[revPBE] hexagonal rhenium diboride: aggregate shear modulus = 268 GPa, effective isotropic Young modulus Y = 634 GPa, effective isotropic Poisson ratio = 0.181, second-order elastic constant C11 = 624 GPa, second-order elastic constant C12 = 153 GPa, second-order elastic constant C13 = 120 GPa [lab value: shear modulus 276 GPa (polycrystal, 300 K, resonant ultrasound spectroscopy), Young's modulus 712 GPa, Poisson's ratio 0.163 (polycrystal, 300 K, resonant ultrasound spectroscopy), C11 674 GPa (hexagonal ReB2 type, 295 K, resonant ultrasound spectroscopy), C12 192 GPa (hexagonal ReB2 type, 295 K, resonant ultrasound spectroscopy), C13 185 GPa (295 K, resonant ultrasound spectroscopy)]
[BLYP] diiron phosphide (P-62m, No. 189): aggregate shear modulus = 75.0 GPa, effective isotropic Young modulus Y = 198 GPa, effective isotropic Poisson ratio = 0.321, second-order elastic constant C11 = 288 GPa, second-order elastic constant C12 = 130 GPa, second-order elastic constant C13 = 140 GPa
[r2SCAN] triclinic CuWO4 (P-1): aggregate shear modulus = 57.2 GPa, effective isotropic Young modulus Y = 148 GPa, effective isotropic Poisson ratio = 0.290, second-order elastic constant C11 = 191 GPa, second-order elastic constant C12 = 109 GPa, second-order elastic constant C13 = 106 GPa
[optB86b-vdW] tungsten tetraboride (P63/mmc, No. 194): aggregate shear modulus = 209 GPa, effective isotropic Young modulus Y = 508 GPa, effective isotropic Poisson ratio = 0.214, second-order elastic constant C11 = 555 GPa, second-order elastic constant C12 = 122 GPa, second-order elastic constant C13 = 104 GPa
[PBEsol] chalcopyrite copper gallium diselenide (I-42d, No. 122): aggregate shear modulus = 30.9 GPa, effective isotropic Young modulus Y = 81.0 GPa, effective isotropic Poisson ratio = 0.310, second-order elastic constant C11 = 96.8 GPa, second-order elastic constant C12 = 58.1 GPa, second-order elastic constant C13 = 58.1 GPa
[rev-vdW-DF2] L12 scandium trialuminide: aggregate shear modulus = 70.5 GPa, effective isotropic Young modulus Y = 167 GPa, effective isotropic Poisson ratio = 0.184, second-order elastic constant C11 = 183 GPa, second-order elastic constant C12 = 40.4 GPa, second-order elastic constant C13 = 40.4 GPa [lab value: shear modulus 68.4 GPa (polycrystal, ultrasonic pulse echo), Young's modulus 166 GPa (L1_2, 298 K), Poisson's ratio 0.22 (L1_2, 298 K)]
[vdW-DF3-opt2] CuInTe2 (I-42d): aggregate shear modulus = 18.8 GPa, effective isotropic Young modulus Y = 49.8 GPa, effective isotropic Poisson ratio = 0.322, second-order elastic constant C11 = 61.9 GPa, second-order elastic constant C12 = 39.4 GPa, second-order elastic constant C13 = 38.5 GPa [lab value: Young's modulus 64 GPa (chalcopyrite, ultrasound), Poisson's ratio 0.313]
[HSE06+D3] potassium sulphate (Pnma, No. 62): aggregate shear modulus = 19.7 GPa, effective isotropic Young modulus Y = 50.1 GPa, effective isotropic Poisson ratio = 0.272, second-order elastic constant C11 = 69.2 GPa, second-order elastic constant C12 = 24.7 GPa, second-order elastic constant C13 = 22.7 GPa [lab value: shear modulus 17.4 GPa, Young's modulus 44.1 GPa, Poisson's ratio 0.27]
[PBE+D3] niobium tin carbide MAX phase (P63/mmc, No. 194): aggregate shear modulus = 90.9 GPa, effective isotropic Young modulus Y = 233 GPa, effective isotropic Poisson ratio = 0.281, second-order elastic constant C11 = 279 GPa, second-order elastic constant C12 = 106 GPa, second-order elastic constant C13 = 137 GPa [lab value: Young's modulus 216 GPa]
[revPBE+D3] CsSCN (Pnma): aggregate shear modulus = 3.43 GPa, effective isotropic Young modulus Y = 9.27 GPa, effective isotropic Poisson ratio = 0.352, second-order elastic constant C11 = 16.6 GPa, second-order elastic constant C12 = 4.8 GPa, second-order elastic constant C13 = 12.3 GPa
[LDA] ferroselite (iron diselenide): aggregate shear modulus = 109 GPa, effective isotropic Young modulus Y = 264 GPa, effective isotropic Poisson ratio = 0.205, second-order elastic constant C11 = 257 GPa, second-order elastic constant C12 = 60.1 GPa, second-order elastic constant C13 = 109 GPa
[r²SCAN+rVV10] α-beryllium hydride: aggregate shear modulus = 27.3 GPa, effective isotropic Young modulus Y = 62.4 GPa, effective isotropic Poisson ratio = 0.141, second-order elastic constant C11 = 54.9 GPa, second-order elastic constant C12 = 3.3 GPa, second-order elastic constant C13 = 3.9 GPa
[rev-vdW-DF2] chrysoberyl (beryllium aluminate): aggregate shear modulus = 152 GPa, effective isotropic Young modulus Y = 371 GPa, effective isotropic Poisson ratio = 0.219, second-order elastic constant C11 = 414 GPa, second-order elastic constant C12 = 117 GPa, second-order elastic constant C13 = 103 GPa [lab value: shear modulus 160 GPa (single crystal, aggregate average of measured single-crystal elastic constants), Young's modulus 446 GPa, Poisson's ratio 0.3]
[BEEF-vdW] ZrB12 (Fm-3m): aggregate shear modulus = 207 GPa, effective isotropic Young modulus Y = 480 GPa, effective isotropic Poisson ratio = 0.157, second-order elastic constant C11 = 436 GPa, second-order elastic constant C12 = 132 GPa, second-order elastic constant C13 = 132 GPa [lab value: C11 443 GPa (low-temperature measurement), C12 129 GPa (low-temperature measurement)]
[AM05] rock salt lead selenide: aggregate shear modulus = 29.8 GPa, effective isotropic Young modulus Y = 74.9 GPa, effective isotropic Poisson ratio = 0.258, second-order elastic constant C11 = 132 GPa, second-order elastic constant C12 = 11.5 GPa, second-order elastic constant C13 = 11.5 GPa [lab value: shear modulus 25.9 GPa (clausthalite), Young's modulus 64.3 GPa (polycrystal, resonant ultrasound spectroscopy), Poisson's ratio 0.291 (isotropic average of measured elastic constants), C11 123.7 GPa (rock salt, 298 K), C12 19.3 GPa (rock salt, 298 K)]
[revPBE+D3] ZrSi2 (Cmcm): aggregate shear modulus = 112 GPa, effective isotropic Young modulus Y = 266 GPa, effective isotropic Poisson ratio = 0.186, second-order elastic constant C11 = 266 GPa, second-order elastic constant C12 = 86.2 GPa, second-order elastic constant C13 = 106 GPa [lab value: Young's modulus 262.82 GPa (293 K), Poisson's ratio 0.22]
[MS2] PbFCl-type strontium chlorofluoride: aggregate shear modulus = 27.3 GPa, effective isotropic Young modulus Y = 70.2 GPa, effective isotropic Poisson ratio = 0.286, second-order elastic constant C11 = 95.2 GPa, second-order elastic constant C12 = 28.7 GPa, second-order elastic constant C13 = 42.0 GPa [lab value: C11 93.8 GPa (ultrasonic and Brillouin scattering), C12 29.6 GPa (ultrasonic and Brillouin scattering)]
[rev-vdW-DF2] Ca2Fe2O5 (Pnma): aggregate shear modulus = 49.8 GPa, effective isotropic Young modulus Y = 132 GPa, effective isotropic Poisson ratio = 0.326, second-order elastic constant C11 = 185 GPa, second-order elastic constant C12 = 92.9 GPa, second-order elastic constant C13 = 89.9 GPa
[LAK] C15 ZrMo2: aggregate shear modulus = 60.8 GPa, effective isotropic Young modulus Y = 164 GPa, effective isotropic Poisson ratio = 0.350, second-order elastic constant C11 = 252 GPa, second-order elastic constant C12 = 147 GPa, second-order elastic constant C13 = 147 GPa [lab value: shear modulus 66.1 GPa (longitudinal and transverse sound velocities)]
[HSE06+D3] spinel Sn3N4 (Fd-3m): aggregate shear modulus = 114 GPa, effective isotropic Young modulus Y = 289 GPa, effective isotropic Poisson ratio = 0.270, second-order elastic constant C11 = 310 GPa, second-order elastic constant C12 = 159 GPa, second-order elastic constant C13 = 159 GPa [lab value: shear modulus 64 GPa (γ, spinel, nanoindentation)]
[r²SCAN+D4] chalcopyrite zinc tin phosphide (I-42d, No. 122): aggregate shear modulus = 44.1 GPa, effective isotropic Young modulus Y = 111 GPa, effective isotropic Poisson ratio = 0.256, second-order elastic constant C11 = 114 GPa, second-order elastic constant C12 = 56.0 GPa, second-order elastic constant C13 = 56.3 GPa
[PBE0] wurtzite copper hydride: aggregate shear modulus = 38.5 GPa, effective isotropic Young modulus Y = 103 GPa, effective isotropic Poisson ratio = 0.335, second-order elastic constant C11 = 154 GPa, second-order elastic constant C12 = 80.5 GPa, second-order elastic constant C13 = 77.9 GPa
[vdW-DF-cx] PdCrO2 delafossite: aggregate shear modulus = 63.1 GPa, effective isotropic Young modulus Y = 170 GPa, effective isotropic Poisson ratio = 0.344, second-order elastic constant C11 = 220 GPa, second-order elastic constant C12 = 104 GPa, second-order elastic constant C13 = 154 GPa
[AM05] rock-salt BaSe (Fm-3m): aggregate shear modulus = 22.0 GPa, effective isotropic Young modulus Y = 55.2 GPa, effective isotropic Poisson ratio = 0.256, second-order elastic constant C11 = 85.2 GPa, second-order elastic constant C12 = 13.8 GPa, second-order elastic constant C13 = 13.8 GPa